Calculations on Sr3Al2Si2 (Immm) with HSEsol yield a calculated Eg of 0.00 eV.
Calculations on Y2Ge3N4O3 (100) (P-421m, tetragonal) (7.8 Å film) with HSEsol yield a calculated Eg of 2.01 eV.
With GW (G₀W₀@HSE06), we obtain for Ca2Sn2TeSeO12 (C2) a calculated Eg of 5.37 eV.
Calculations on the (110) surface of Al2CO (I-42d) (9.4 Å film) with LAK yield a calculated Eg of 1.72 eV.
Calculations on the (100) surface of BeTl2SiTe4 (I-42m) (4.2 Å film) with hybrid DFT (HSE06) yield a calculated Eg of 0.97 eV.
With HSEsol, we obtain for ReTl2Br6 (C2/m, monoclinic) (remark: not the ground state) a calculated Eg of 1.92 eV.
With hybrid DFT (HSE06), we obtain for NiPt3 (11-20) (R-3m, rhombohedral) (8.2 Å film) a calculated Eg of 0.00 eV.
With hybrid DFT (HSE06), we obtain for CuFe4Hf5 (P4/mmm, tetragonal) a calculated Eg of 0.00 eV.
With hybrid DFT (HSE06), we obtain for AgPd2V (110) (P4/mmm, tetragonal) (5.9 Å film) a calculated Eg of 0.00 eV.
Calculations on La2Ir2Ga3 (C2/m) with optB88-vdW yield a calculated Eg of 0.00 eV.
With r2SCAN+D3(BJ), we obtain for a 2D slab of InGeS3 (C2/m, monoclinic) (1 layer) a calculated Eg of 1.24 eV.
With HSE06+D3(BJ), we obtain for a 2D slab of SbSeCl (P21/m, monoclinic) (1 layer) a calculated Eg of 1.81 eV.
With hybrid DFT (HSE06), we obtain for HgSbAs (P3m1, trigonal) a calculated Eg of 0.00 eV.
Calculations on ScAlInGaO6 (R3) with GW (G₀W₀@PBE) yield a calculated Eg of 4.74 eV.
With CAM-B3LYP, we obtain for BiY3C6N12 (R3, rhombohedral) a calculated Eg of 7.15 eV.
Calculations on Zn5S3Se2 (Imm2) with hybrid DFT (HSE06) yield a calculated Eg of 2.88 eV.
With hybrid DFT (HSE06), we obtain for cadmium germanium nitride (010) (Pna21, orthorhombic) (3.4 Å film) a calculated Eg of 2.42 eV.
Calculations on a (001)-oriented slab of AuMg2Ba (about 13 Å thick (on the ordered crystal's own axes), with Li for the outermost Mg) with DFT (r2SCAN) yield a calculated Eg of 0.00 eV.
Calculations on a 2D slab of hafnium(IV) sulfide (R-3m, rhombohedral) (2 layers) with HSEsol yield a calculated Eg of 1.89 eV. Experimentally, bulk HfS2 (CdI2-type layered hexagonal, P-3m1) has a band gap of 2.01 eV (single crystal, 300 K, optical absorption).
Calculations on SnSi (P21, monoclinic) with r2SCAN+rVV10 yield a calculated Eg of 0.47 eV.
Calculations on Zn2Ag3CuSi2Te8 (C2, monoclinic) with DFT (PBEsol) (remark: doubtful: the gap is so narrow that the bands may be crossed or inverted) yield a calculated Eg of 0.07 eV.
With hybrid DFT (HSE06), we obtain for Mo3W2Nb2 (C2/m, monoclinic) a calculated Eg of 0.00 eV.
With DFT (r2SCAN), we obtain for the (001) surface of barium chromate(VI) (Cmcm, orthorhombic) (15.9 Å film) a calculated Eg of 2.58 eV. When bulk BaCrO4 (Pnma) is measured, the band gap is 2.63 eV (powder, UV-visible diffuse reflectance).
With hybrid DFT (HSE06), we obtain for CuAg2Mg (110) (Fm-3m, cubic) (6.7 Å film) a calculated Eg of 0.00 eV.
With DFT-LDA, we obtain for Hf3VN4 (Pm-3m) (remark: not the ground state) a calculated Eg of 0.00 eV.
With HISS, we obtain for Sc5S2 (001) (C2/c, monoclinic) (12.4 Å film) a calculated Eg of 0.00 eV.
With HISS, we obtain for PuOF (P4/nmm) (remark: doubtful) a calculated Eg of 3.05 eV.
Calculations on the (110) surface of RhPt4Al5 (P4/m) (9.5 Å film) with DFT (r2SCAN) yield a calculated Eg of 0.00 eV.
Calculations on Mo6VNb5Si4 (C2, monoclinic) with DFT (PBEsol) yield a calculated Eg of 0.00 eV.
With N12-SX, we obtain for the (001) surface of Ta4In (I4/m) (6.9 Å film) a calculated Eg of 0.00 eV.
With HISS+SOC, we obtain for Al2AuPtCa (100) (P4/nmm, tetragonal) (4.3 Å film) a calculated Eg of 0.00 eV.
With HISS, we obtain for CdZnS2 (Pmc21) a calculated Eg of 3.10 eV.